1. CsTlClI (110) (P4mm), 6.8 Å thick: HSE06@PBE E_vac − E_CBM 1.35 eV
2. ε-indium monoselenide (P-6m2), 2D sheet, 1L: PBE+D3(BJ) E_vac − E_CBM 4.36 eV; vs measured: InSe (layered, R3m): electron affinity 4.45 eV (few layers)
3. ZB indium(III) phosphide (110), 12.5 Å thick: HSE06@PBE E_vac − E_CBM 3.83 eV; vs measured: electron affinity 4.4 eV ((110) face, derived from the photoelectric threshold)
4. 3R-molybdenum(IV) sulfide, 2D sheet, 1L: DFT (LDA) E_vac − E_CBM 4.29 eV; vs measured: MoS2 (P63/mmc): electron affinity 4 eV
5. ordered InP0.4As0.6 (11-20) (R3m), 4.3 Å thick: DFT-r2SCAN E_vac − E_CBM 3.50 eV
6. aluminum nitride, 2D sheet: HSE06+D3(BJ) E_vac − E_CBM 2.08 eV
7. In2AlAs2Sb (100) (Imm2), 8.7 Å thick: DFT-r2SCAN E_vac − E_CBM 3.83 eV
8. digallium tritelluride (11-20) (R-3m), 8.1 Å thick: RPBE E_vac − E_CBM 3.99 eV